GGA-PBE gives Si₃Ge₅ (Pm) ((010) biaxial strain, ε = -1%) an E_strained − E_unstrained of 2.412 meV/atom and a mean in-plane normal stress in the tension-positive convention of -1.706 GPa.
MS2 predicts that LaMg (Pm3̄m) (in the LaZn lattice) has an average DOS within approximately ±0.2 eV of the Fermi level of 0.857 states/eV per atom and an average electron speed at the Fermi level of 4.627 10⁵ m/s.
r²SCAN gives Sn2S3Se (Imm2) (+2.4% uniaxial strain along [100], other dimensions held) a mean NN distance of 2.603 angstrom, a min. Sn–1NN distance of 2.576 angstrom and a d_max from Sn to its first coordination shell of 2.709 angstrom.
PBE+D3 predicts that Ge₂Si₉C (P3m1) ((0001) biaxial strain, ε = -0.8%) has an average DOS within approximately ±0.4 eV of the Fermi level of 0.079 states/eV per atom, an E_strained − E_unstrained of 1.649 meV/atom and a mean in-plane normal stress in the tension-positive convention of -1.739 GPa.
As measured, GaSb (F-43m) has a shear modulus of 34.2 GPa (isotropic average of measured elastic constants), a Young's modulus of 76 GPa (sphalerite), a C11 of 88.4 GPa (cubic, single crystal), a C12 of 40.33 GPa (298 K, ultrasonic wave velocities), a C44 of 43.16 GPa (single crystal, 298 K) and a Poisson's ratio of 0.3 (sphalerite). GGA-PBE predicts that cubic GaSb has a Voigt–Reuss–Hill shear modulus of 29.14 GPa, a VRH-averaged elastic modulus E of 71.63 GPa, an elastic stiffness coefficient c11 of 71.46 GPa, an elastic stiffness coefficient c12 of 30.37 GPa, an elastic stiffness coefficient c44 of 36.83 GPa and an isotropic Poisson ratio (VRH) of 0.229.
GGA-PBE predicts that AsAl₂BN₄ (Pm) has a mean As-site bond distance (CN = 4) of 2.065 angstrom.
r²SCAN gives NbSiC2 (P3m1) a lattice parameter a of 3.224 angstrom, a c-axis lattice parameter of 10.93 angstrom, a ρ_calc of 4.897 g/cm³, a mean NN distance of 1.963 angstrom, a min. C–1NN distance of 1.871 angstrom and a d_max from C to its first coordination shell of 2.179 angstrom.
GGA-PBE gives HfZrNbN₃ (Imm2) ((001) biaxial strain, ε = +0.8%) an average DOS within approximately ±0.2 eV of the Fermi level of 0.341 states/eV per atom, an E_strained − E_unstrained of 2.038 meV/atom and a mean in-plane normal stress in the tension-positive convention of 3.877 GPa.
GGA-PBEsol gives HgFeAl₄Se₈ (F4̄3m) (in the HgFeAl₄S₈ lattice) an average DOS within approximately ±0.4 eV of the Fermi level of 0.255 states/eV per atom, a spin polarization P close to the Fermi level of -57.02 % and a maximum local spin moment of 2.979 μB.
GW (G0W0 from PBE) gives B₂SbAs (P4̄m2) a computed smallest direct gap of 1.373 eV.
GGA-PBEsol gives GaAlO₃ (Cm) (under biaxial strain of +1.5% in the (001) plane, other dimensions fixed) an E_strained − E_unstrained of 5.743 meV/atom and a mean in-plane normal stress in the tension-positive convention of 5.987 GPa.
In the lab, unstrained Ti (P63/mmc) shows a volume of 17.64 Å³/atom (diffraction). EAM (force field) gives Ti (Fm3̄m) ((110) biaxial strain, ε = +3%) a volume per atom of 19 Å^3/atom.
DFT-LDA gives SrNi5 (P6/mmm) (on the lattice of LaNi5) an average DOS within approximately ±0.2 eV of the Fermi level of 1.430 states/eV per atom and a maximum local spin moment of 0.000 μB.
PET-OMat-S (machine-learned potential) predicts that Sc₅In₂N₇ (C2/m) (C2/m site ordering, fraction of unlike pairs = 38%) has a lowest Γ-point phonon frequency excluding acoustic modes (imaginary reported as negative) of 108.3 cm-1.
GGA-PBE predicts that ZrTiV₂N₄ (P2/m) ((001) biaxial strain, ε = -2.4%) (remark: doubtful) has a computed bandgap of 0.0 eV.
In experiments on NiSb (NiAs type, P63/mmc), the formation enthalpy is -66.2 kJ/mol (298 K). GGA-PBEsol gives NiSb (F4̄3m) a formation energy of 0.2 eV per atom.